Computed values

α-cristobalite SiO2 (space group P41212) was studied in r2SCAN, where its cell volume per atom equals 14 Å³/atom. In the lab, it shows a volume of 14.11 Å³/atom (10 K, diffraction).
Within r2SCAN, Hf2Si (space group I4/mcm) is found to have a cell volume per atom of 19 Å³/atom.
Within r2SCAN, ZrHf3Mg2Ca2O12 (space group P41) is found to have a cell volume per atom of 12 Å³/atom.
Within r2SCAN, SnCa2O4 (space group Pbam) is found to have a cell volume per atom of 13 Å³/atom. Experimentally, SnCa2O4 (Pbam) has a volume of 13.02 Å³/atom (diffraction).
Within r2SCAN, Ga6Ir7Er4 (space group Im-3m) is found to have a cell volume per atom of 17 Å³/atom.
Nb7C3 (space group P63) was studied in r2SCAN, where its cell volume per atom equals 15 Å³/atom.
Within r2SCAN, Ca4SbTe3 (space group Pm-3m) is found to have a cell volume per atom of 32 Å³/atom.
Within r2SCAN, D023 Al3Hf is found to have a cell volume per atom of 17 Å³/atom.
FeB (space group I41/amd) was studied in r2SCAN, where its cell volume per atom equals 8 Å³/atom. When FeB (Pnma) is measured, the volume is 8.23 Å³/atom (300 K, diffraction).
Within PBEsol, ReW2Ta2 (space group I4/mmm) is found to have a cell volume per atom of 16 Å³/atom.
Within r2SCAN, Ga5Be2Si2BAs10 (space group I-4) is found to have a cell volume per atom of 20 Å³/atom.
Within r2SCAN, Y3Ga8 (space group Immm) is found to have a cell volume per atom of 20 Å³/atom.
Within r2SCAN, L12 InPt3 is found to have a cell volume per atom of 16 Å³/atom. In the lab, it shows a volume of 15.86 Å³/atom (diffraction).
ZrHf3MgCa3O12 (space group P1) was studied in r2SCAN, where its cell volume per atom equals 12 Å³/atom.
Sr2BeSi2O7 (space group C2/c) was studied in r2SCAN, where its cell volume per atom equals 12 Å³/atom.
Within r2SCAN, Ge2Si2O7 (space group C2/c) is found to have a cell volume per atom of 15 Å³/atom.
ZnOsZr2 (space group Fm-3m) was studied in r2SCAN, where its cell volume per atom equals 18 Å³/atom.
Within r2SCAN, BeRu2Ta (space group Fm-3m) is found to have a cell volume per atom of 14 Å³/atom.
Ta2TiC2 (space group R-3m) was studied in r2SCAN, where its cell volume per atom equals 12 Å³/atom.
Nb3BeC (space group Cmcm) was studied in r2SCAN, where its cell volume per atom equals 14 Å³/atom.
SnIn2Pt3 (space group P6/mmm) was studied in r2SCAN, where its cell volume per atom equals 21 Å³/atom.
Nb2LuK2CsO8 (space group P-3) was studied in r2SCAN, where its cell volume per atom equals 18 Å³/atom.
CuSrSF (space group P4/nmm) was studied in r2SCAN, where its cell volume per atom equals 17 Å³/atom. When it is measured, the volume is 16.94 Å³/atom (diffraction).
Mg3Zn2In5N5S5 (space group Pmc21) was studied in r2SCAN, where its cell volume per atom equals 18 Å³/atom.
Within r2SCAN, Mo4V4Ti3ScB8C4 (space group Cmmm) is found to have a cell volume per atom of 10 Å³/atom.
Sr2Cd2SbAsF2 (space group P4mm) was studied in r²SCAN+rVV10, where its cell volume per atom equals 22 Å³/atom.
ordered Ge0.125Si0.875N2 (space group R-3) was studied in r2SCAN, where its cell volume per atom equals 7 Å³/atom.
AlCuBaSi2S7 (space group P31) was studied in r2SCAN, where its cell volume per atom equals 22 Å³/atom.
Re3WZr2 (space group P63/mmc) was studied in r2SCAN, where its cell volume per atom equals 18 Å³/atom.
Within r2SCAN, BiScHf2O8 (space group Imm2) is found to have a cell volume per atom of 13 Å³/atom.
Within r2SCAN, Ni4Co2Fe3Mn3 (space group Pmm2) is found to have a cell volume per atom of 12 Å³/atom.
Zn5Si2O10 (space group C2221) was studied in r2SCAN, where its cell volume per atom equals 12 Å³/atom.